Simulation summary

cubic perovskite LaAlO₃, +2% biaxial strain in the (001) plane, other dimensions held by HSE06@PBE → theoretical smallest direct gap 5.149 eV [measured: unstrained LaAlO3 (R-3c): band gap 5.6 eV (single crystal, optical measurement)]
SnPtS₄ (tin platinum sulfide) [C2/m], on the lattice of SnPtSe4 by MS2 → theoretical smallest direct gap 1.728 eV
stannite Cu₂ZnSiTe₄ [I4̄2m], -3% uniaxial strain along [110] by optB88-vdW → theoretical smallest direct gap 0.224 eV [measured: unstrained Cu2ZnSiTe4 (tetragonal, I-42m): band gap 1.47 eV]
ordered Fe₂Si₁.₅Ge₁.₅ [C222], +1.5% uniaxial strain along [001] by r²SCAN → theoretical smallest direct gap 0.322 eV
BaLa₂SnO₆ (barium lanthanum tin oxide) [R3̄] by GW (G0W0 from HSE06) → theoretical smallest direct gap 6.022 eV
CuGa₄AlTe₈ (copper gallium aluminum telluride) [P4̄2m], +1.5% uniaxial strain along [001] by HSE → theoretical smallest direct gap 1.092 eV, median optical transition energy 4.774 eV
intermetallic TiRuRhAl [F4̄3m] by HSE03 → theoretical smallest direct gap 0.376 eV
POI₃ [Pmn2₁], +1% uniaxial strain along [001] by HSE06+D3 (remark: doubtful: the differences between the cells may be largely numerical noise or rounding) → theoretical smallest direct gap 3.267 eV
ZrPt₃SSe₇ [Cm] by HSE → theoretical smallest direct gap 1.042 eV
GaBAs₂ [R3m], on the lattice of InBAs2 by HSE → theoretical smallest direct gap 0.682 eV
Ga₅AlP₄As₂ [Cm] by DFT-LDA → theoretical smallest direct gap 1.139 eV
RbScS₂ (rubidium scandium sulfide) [P6₃/mmc] by r²SCAN → theoretical smallest direct gap 2.929 eV
ordered Sn₀.₁Ge₀.₃Si₀.₆ [Imm2] by HSE → theoretical smallest direct gap 0.706 eV
SrTaH₇ (strontium tantalum hydride) [P2₁/m], at 9 GPa by HSE → theoretical smallest direct gap 2.168 eV
CaGe₄O₉ [C2], -0.5% biaxial strain in the (010) plane by evGW0@r²SCAN → theoretical smallest direct gap 6.080 eV
Ga₂SeTe₂ [Imm2], +2.25% uniaxial strain along [100], other dimensions held by HSE → theoretical smallest direct gap 1.901 eV, ΔE vs. the undeformed cell 2.938 meV/atom, σ (uniaxial, tension positive) 1.483 GPa [measured: unstrained Ga2SeTe2 (defect zincblende with ordered vacancy planes, F-43m): band gap 1.22 eV (optical transmission and reflectance)]
C4H4Cl2HgN2O [P21/c], at 3 GPa by HSE06+D3 → theoretical smallest direct gap 4.228 eV, harmonic average of the effective mass of holes over crystal directions 6.181 m_e
ordered Si₀.₃₇₅Ge₀.₆₂₅O₂ [P1], at 6 GPa by HSE → theoretical smallest direct gap 6.294 eV
Na₂LiSbSe₄ [I4̄] by DFT-LDA → theoretical smallest direct gap 1.115 eV
C₈H₄N₂ [P2₁/c], at 1.5 GPa by DFT-LDA → theoretical smallest direct gap 3.064 eV
K2PdCd2Cl8 [C2/m] by r²SCANh → theoretical smallest direct gap 3.013 eV
ordered SrTe₀.₅Se₀.₅ [P4/mmm] by evGW0@r²SCAN → theoretical smallest direct gap 2.152 eV
LuAgMo₂O₈ (lutetium silver molybdenum oxide) [P3̄m1], at 10 GPa by HSE → theoretical smallest direct gap 4.505 eV [measured: LuAgMo2O8 (scheelite-type, I41/a) at ambient pressure: band gap 3.08 eV]
α-HgS by HSE06+D3 (remark: doubtful: two programs disagree under rev-vdW-DF2) → theoretical smallest direct gap 2.615 eV [measured: band gap 2.0 eV (hexagonal, 300 K)]